crystal, symmetry, system, functional, volume [Å³ per atom], measured
tetragonal TbCdSn2, P4/mmm, -, r²SCAN, 24.7, -
BaCu4Ge2, R-3m, -, r²SCAN, 18.0, -
Hf7NbO16, P1, -, r2SCAN0, 11.4, -
Ta2Te3, P63/mmc, no spin, r2SCAN+rVV10, 24.9, Ta2Te3 (C2/m): volume 25.83 Å³/atom (diffraction)